First-principles data

Within r²SCAN, the (010) surface of Rb8WMo8Sb6TeO48 in C2 (remark: may be polar) is found to have a surface energy of 0.6 J/m2.
The (10-17) surface of FeTiN2 in R-3m (slab: large) was studied in r²SCAN, where its adsorption energy of F by r2SCAN equals -1.92 eV.
The (0 0 1) facet of HgGaS2Cl in I-4 was studied in band alignment in G0W0 (on r²SCAN's bands), where its ionisation energy by G0W0 at the most stable face equals 9.04 eV and its electron affinity by G0W0 equals 6.21 eV.
Within r²SCAN+rVV10, SrYGaGeO6 in Pc is found to have a density of 6.28 g/cm³, an energy above competing phases of 64 meV/atom and a cohesive energy of 5.84 eV/atom.
The (1 0 0) facet of KVO3 (potassium vanadium oxide) in P4mm was studied in r²SCAN+rVV10, where its ionization potential equals 5.0 eV.
Ga2Al8As5P5 in P1 was studied in HSE, where its theoretical band gap equals 2.4 eV.
MgIn4Te4 in P-3m1 was studied in r²SCAN+rVV10, where its volume equals 29 Å³/atom.
Within HSE, NaBaTiTaO6 in F-43m is found to have a magnetic moment of 0.0 μB/atom.
Sr2Pb4(OH)2S5 in C2 was studied in vdW-DF3-opt2, where its formation energy equals -1.3 eV/atom.
CsGdNi4Si4 (cesium gadolinium nickel silicide) in P4/mmm was studied in r²SCAN (remark: the magnetic order is undecided), where its largest atomic moment equals 7.16 μB, its magnetisation equals 0.00 T, its size of the spin polarisation at Fermi level equals 0.00 % and its lead of parallel spins over the best other order equals -2 meV per magnetic atom.
The (101) surface of Ba2LuGaSnO3 in P4/nmm was studied in r²SCAN, where its work function equals 2.8 eV.
In the lab, Na2TeO4 (Pbcn) shows a volume of 13.22 Å³/atom (diffraction). Within HSE, Na2TeO4 in Pbam is found to have a volume of 13 Å³/atom.
Ti3PtC2 (titanium platinum carbide) in P63/mmc was studied in r²SCAN, where its density equals 8.27 g/cm³, its cohesive energy equals 6.79 eV/atom and its states at Fermi level equals 0.58 per eV per atom.
Within r²SCAN, VAl4 intermetallic in C2/m is found to have a bulk modulus of 120 GPa.
Ba5Bi7O18 in P1 was studied in r²SCAN, where its volume equals 17 Å³/atom.
CaNi7Pt56 intermetallic in Fm-3m was studied in r²SCAN, where its largest atomic moment equals 1.25 μB, its magnetisation equals 0.24 T, its size of the spin polarisation at Fermi level equals 21 % and its lead of parallel spins over the best other order equals 20 meV per magnetic atom.